Simulation summary

Ni2Cu3 (C2/m) (+1% biaxial strain in the (001) plane) was studied in revPBE (remark: doubtful), where its electronic density of states near the Fermi level (within about 0.2 eV) equals 0.766 states/eV per atom.
Within PBE+D3(BJ), VPt2Se4Te2 (P-3m1) (+2% biaxial strain in the (0001) plane, other dimensions held) is found to have an electronic density of states near the Fermi level (within about 0.2 eV) of 0.542 states/eV per atom, a spin polarization around the Fermi energy of 69.95 %, a largest local spin magnetic moment μ$_{spin}$ of 1.694 Bohr magnetons, a strain energy of 9.823 meV/atom and an average in-plane normal stress (+ tensile, − compressive) of 3.494 GPa.
ordered NbS$_{0.25}$Se$_{1.75}$ (P3m1) (-3% (0001) biaxial strain) was studied in rev-vdW-DF2 (remark: doubtful), where its electronic density of states near the Fermi level (within about 0.4 eV) equals 0.682 states/eV per atom.
NbS$_2$Cl$_2$ (C2/m) (ε = -2.4% along [100], all other strain components zero) was studied in r²SCAN+D3(BJ) (remark: doubtful), where its electron effective mass m* equals 2.34 mₑ.
Within PBE, Cu3CdGe4O8 (Pm) is found to have an enthalpy of formation of -0.77 eV per atom.
Within PBE, ordered Ta$_{0.5}$Nb$_{0.5}$O$_2$ (P2$_1$/c) (uniaxial [100] strain of +3%) is found to have a calculated band gap E$_g$ of 0.00 eV.
ordered InP$_{0.5}$Sb$_{0.5}$ (P$\bar{4}$m2) was studied in PBEsol, where its bulk modulus equals 53 GPa.
ordered TlCl$_{0.5}$I$_{0.5}$ (Amm2) (uniaxial [100] strain of -1.5%) was studied in LDA, where its harmonic average of the effective mass of holes over crystal directions equals 0.296 mₑ, its strain energy equals 0.322 meV/atom and its σ$_{uniaxial}$ (tensile > 0) equals -0.220 GPa.
Within PBEsol, anatase-type zirconia (I4$_1$/amd) (-3% (110) biaxial strain) (remark: doubtful) is found to have a harmonic average of the effective mass of holes over crystal directions of 1.676 mₑ.
Within PBEsol+D3, AuAlS$_2$ (P6$_3$/mmc) is found to have an enthalpy of formation of -0.82 eV per atom.
Within LDA, Al$_2$NP (R3m) (+2.4% (0001) biaxial strain) is found to have a strain energy of 11.03 meV/atom and an average in-plane normal stress (+ tensile, − compressive) of 5.154 GPa.
Within WC, AlTaO$_4$ (aluminum tantalate) (Cmmm) ([100]–[001] shear strain: +3.6%) (remark: without LO-TO splitting) is found to have a top zone-centre optical mode of 847 cm⁻¹.
Within PBEsol, Ti$_2$CrN$_3$ (C2/m) is found to have a V/N of 8.9 Å3/atom.
Within PBEsol, RbBr$_2$Cl (P4/mmm) is found to have an electron effective mass m* of 0.26 mₑ.
AuScZn$_2$ (Fm$\bar{3}$m) was studied in PBEsol, where its electronic density of states near the Fermi level (within about 0.2 eV) equals 0.305 states/eV per atom and its Fermi-surface average of v$_F$ equals 6.585 10⁵ m/s.
Within PBEsol, YSc (P-6m2) (+1.5% uniaxial strain along [0001]) is found to have a mean transverse normal strain of -0.313 %.
Within r²SCAN+rVV10, PtCu$_6$ (R$\bar{3}$m) (-3% (0001) biaxial strain) is found to have an electronic density of states near the Fermi level (within about 0.2 eV) of 0.303 states/eV per atom.
K$_4$Cu$_3$NiF$_{12}$ (Im$\bar{3}$m) was studied in r2SCAN, where its largest local spin magnetic moment μ$_{spin}$ equals 1.660 Bohr magnetons.
MnCoNi$_2$ (F$\bar{4}$3m) was studied in revPBE, where its electronic density of states near the Fermi level (within about 0.2 eV) equals 1.393 states/eV per atom, its Fermi-surface average of v$_F$ equals 1.543 10⁵ m/s, its spin polarization around the Fermi energy equals -60.11 % and its largest local spin magnetic moment μ$_{spin}$ equals 3.166 Bohr magnetons.
Within PBE, willemite-II silicon nitride (-1% (111) biaxial strain) is found to have a cell length a of 6.454 Å, a density of 3.466 g/cm^3, an avg. NN distance r$_{NN}$ of 1.744 Å, a min. N–1NN distance of 1.742 Å, a distance from N to its farthest first-shell neighbor of 1.752 Å and a (111) out-of-plane strain of 0.436 %. Experiment gives unstrained Si3N4 (β, hexagonal, P63/m) a density of 3.19 g/cm³ (theoretical density).
Within PBE+D3(BJ), orthorhombic SiS2 (Ibam) is found to have a V/N of 23.7 Å3/atom. Measurements on SiS2 (Ibam) find a volume of 24.65 Å³/atom (diffraction).
Within MACE-MPA-0 (machine-learned potential), half-Heusler HfCoBi is found to have an isotropic shear modulus μ (Hill approximation) of 65.88 GPa, a VRH-averaged elastic modulus E of 170.7 GPa, an elastic tensor component C$_{11}$ of 246.3 GPa, an elastic tensor component C$_{12}$ of 85.60 GPa, an elastic tensor component C$_{44}$ of 57.67 GPa and a Poisson's ratio (Hill) of 0.296.
Within mBJ, ordered Mg$_{0.2}$Zn$_{0.8}$S (R3m) is found to have a harmonic average of the effective mass of holes over crystal directions of 0.685 mₑ.
Within PBE+D3(BJ), VSn2S6 (P-3m1) (-3% uniaxial strain along [11-20]) is found to have a V/N of 20.3 Å3/atom.